Simulation summary

- B2NP in R3m: r²SCAN (remark: without LO-TO splitting) maximum zone-center phonon frequency (no LO-TO splitting) 1090 1/cm
- tetragonal CuNiZrSi2 in I-4m2, -1.2% uniaxial strain along [100]: SevenNet-l3i5 (machine-learned potential) (remark: without LO-TO splitting) maximum zone-center phonon frequency (no LO-TO splitting) 496 1/cm
- AlN in F-43m, +2.4% shear strain between [001] and [110]: LDA calculated electronic band gap 3.13 eV; vs measured: unstrained AlN (zinc blende, F-43m): band gap = 5.34 eV (indirect)
- tetragonal La2CdN2 in I4/mmm: r2SCAN+D3(BJ) formation energy per atom -1.19 eV per atom
- hexagonal Zr2Nb in P6/mmm: RPA@PBEsol (remark: doubtful: it includes the strain energy of another functional's geometry) formation energy per atom 0.18 eV per atom
- cubic SnCuSc2 in F-43m: GGA-PBEsol (remark: doubtful: the cell is unstable against strain in DFT) C11 17.52 GPa, C12 103.1 GPa, C44 -214.5 GPa
- cubic WMo3 in Fm-3m: PBEsol+DMFT calculated electronic band gap 0.00 eV
- LaCo2Ga2 in I4/mmm: PBEsol+SOC DOS within ~0.2 eV of E_F 0.565 states/eV per atom
- alpha-ZnP2, -0.75% uniaxial strain along [001]: r²SCAN static ε_r 9.9; vs measured: unstrained ZnP2 (P21/c): static permittivity = 9.3 (along c)
- orthorhombic BeCaBaSb2 in Cmc21, -1.6% biaxial strain in the (100) plane: GGA-PBEsol strain energy 3.327 meV per atom, mean in-plane normal stress in the tension-positive convention -1.173 GPa
- In4AlGaP2Sb4 in P1: r²SCAN CBM effective mass 0.04 m0
- hollandite TiO2 in I4/m: r2SCAN+D3(BJ) (remark: doubtful: it includes the strain energy of another functional's geometry) formation energy per atom -3.26 eV per atom; vs measured: TiO2 (orthorhombic): formation enthalpy = -912 kJ/mol (293 K)
- hexagonal In2Sb in P63/mmc, on the lattice of In2Bi: TM (remark: doubtful) DOS within ~0.2 eV of E_F 0.354 states/eV per atom
- rhombohedral GaIn3P3Sb in R3m, on the lattice of In3GaAs3Sb: GGA-PBEsol calculated electronic band gap 0.00 eV
- triclinic Ga4Te3Se3 in P1: GGA-PBEsol calculated minimum direct band gap 1.070 eV
- trigonal SnGe3Pb8 in P3m1: HSE DOS within ~0.4 eV of E_F 0.188 states/eV per atom
- hexagonal AgZr6P2 in P-62m: GGA-PBEsol C33 185.2 GPa, C44 72.87 GPa, VRH Poisson's ratio 0.305, longitudinal sound velocity v_l (polycrystalline) 5.555 km/s, polycrystalline transverse sound velocity 2.944 km/s, θ_D from the mean sound velocity 366.9 K
- trigonal Cu2ScCaGe2 in P-3m1: SevenNet-0 (machine-learned potential) formation energy per atom -0.61 eV per atom
- monoclinic Bi2S2ICl in Pm: AFQMC energy of cohesion 2.910 eV per atom
- NbO2 in R3m: HISS DOS within ~0.4 eV of E_F 0.528 states/eV per atom
- Sn5Se7 in C2/m: GGA-PBEsol formation energy per atom -0.39 eV per atom
- V2MoAu in P4/mmm: HSE DOS within ~0.2 eV of E_F 0.824 states/eV per atom, average v_F 3.364 10⁵ m/s, G_VRH 57.65 GPa, polycrystalline Young's modulus (Hill) 158.8 GPa, C11 326.9 GPa, C12 174.5 GPa
- tetragonal CsK2OBr in P4/mmm: r²SCAN reciprocal of the direction-averaged inverse hole effective mass 0.915 m0, G_VRH 11.53 GPa, polycrystalline Young's modulus (Hill) 29.05 GPa, C11 44.52 GPa, C12 13.79 GPa
- cubic Pd2TiMg in Fm-3m: BEEF-vdW softest optical mode frequency at q = 0 (negative if unstable) 100.3 1/cm
- orthorhombic BeLi2S2 in Ibam: GGA-PBEsol (remark: doubtful) reciprocal of the direction-averaged inverse hole effective mass 0.814 m0
- cubic Co4AgTa in F-43m: GGA-PBEsol DOS within ~0.2 eV of E_F 1.398 states/eV per atom, spin polarisation of the electronic states near the Fermi level -55.65 %, G_VRH 101.1 GPa, polycrystalline Young's modulus (Hill) 263.5 GPa, C11 345.3 GPa, C12 162.1 GPa
- Mg2Cd5Se7 in R3m: HSE cell volume per atom 28.2 Å3/atom
- rhombohedral YKS2 in R-3m, +2% biaxial strain in the (11-20) plane: PET-OMAD-S (machine-learned potential) strain energy 5.733 meV per atom, mean in-plane normal stress in the tension-positive convention 1.789 GPa
- trigonal MoHfS3Te in P3m1, at 3 GPa: LDA (VWN) DOS within ~0.2 eV of E_F 0.645 states/eV per atom
- AlB2-type ScB2 in P6/mmm, +1.6% biaxial strain in the (0001) plane: HSE calculated electronic band gap 0.00 eV; vs measured: unstrained ScB2 (P6/mmm): band gap = 0 eV (a metal, no gap)
- rhombohedral BaCO3 in R3m, +1% biaxial strain in the (0001) plane, other dimensions held: rev-vdW-DF2 calculated minimum direct band gap 4.787 eV
- orthorhombic Au4Fr4Se3S in Imm2: r²SCAN formation energy per atom -0.86 eV per atom